## rhombohedral AgPt₃Ca₂ [R3̄m, rhombohedral]
r²SCAN+SOC results
calculated bandgap energy: 0.00 eV

## monoclinic Rh₃YLa₂C₆ [C2, monoclinic]
SG4 results
calculated bandgap energy: 0.00 eV

## tetragonal SnMn₄Mg₄Si₂Ge [I4mm, tetragonal]
PBEsol results
calculated bandgap energy: 0.00 eV

## rhombohedral BaTiO3 [R3m]
GW (G0W0@HSE06) results
calculated bandgap energy: 4.21 eV
experiment: BaTiO3 (P4mm): band gap 3.2 eV